Q: What does r2SCAN+DMFT at 600 K with a fixed double counting, paramagnetic give for Mn3CuPo4 (P4/nmm) (double counting: fixed, kelvin: 600)?
A: The DMFT-calculated electronic gap of the paramagnet is 0.0 eV, the largest persistent on-site moment along one axis in the paramagnetic DMFT solution is 4.01 μ_B and the largest equal-time local moment ⟨m_z²⟩^(1/2) from dynamical mean-field theory (DMFT) is 4.09 μ_B.

Q: What does r2SCAN meta-GGA give for scandium tungsten rhenium carbide (ScW$_2$Re$_2$C$_4$) (P$\bar{3}$m1) (along: 0 0 1)?
A: The c-axis ideal tensile strength σ$_{ideal}$ is 58.0 GPa and the critical tensile strain ε$_c$ at peak stress is 13 %.

Task: estimate the r2SCAN meta-GGA result for CdGa$_2$Sb$_2$Te (Imm2).
Answer: mean atomic volume 31 Å^3/atom

Task: estimate the r2SCAN+rVV10 result for niobium cobalt phosphide (NbCo$_3$P$_2$) (P2$_1$/m).
Answer: formation enthalpy -0.7 eV per atom

Task: estimate the HSE06 hybrid DFT result for Si$_3$N$_4$ (silicon nitride) (I$\bar{4}$2m).
Answer: theoretical bandgap energy 4.4 eV
When Si3N4 (amorphous) is measured, the band gap is 5.0 eV (approximate value).

Task: estimate the r2SCAN+rVV10 result for Sc$_3$Se$_3$S (Amm2).
Answer: net magnetic moment μ 0.0 μB/atom

Q: What does r2SCAN meta-GGA give for titanium boride (Ti$_2$B) (I4/mcm)?
A: The crystal density is 4.67 g/cm³, the energy above the convex hull of competing phases is 167 meV/atom, the energy of cohesion is 5.61 eV per atom and the density of states at the Fermi energy is 0.91 per eV per atom.

Q: What does r2SCAN+rVV10 give for H$_2$Si$_2$CO$_3$ (R3m)?
A: The bulk elastic modulus is 26 GPa.

Q: What does HSE06 hybrid DFT give for CuO (cupric oxide) (C2/c)?
A: The formation enthalpy is -0.6 eV per atom.
As measured, CuO (tenorite, C2/c) has a formation enthalpy of -157.3 kJ/mol (298 K).

Q: What does r2SCAN meta-GGA give for yttrium beryllium oxide (Y$_2$BeO$_4$) (Pnma)?
A: The bulk elastic modulus is 118 GPa.

Q: What does r2SCAN meta-GGA give for a tetragonal cesium bifluoride(100) slab?
A: The surface energy per unit area is 0.2 J m⁻².

Q: What does r2SCAN meta-GGA give for MgAl2O4 spinel (Fd-3m)?
A: The mean atomic volume is 9 Å^3/atom.
In experiments on MgAl2O4 (Fd-3m), the volume is 9.42 Å³/atom (diffraction).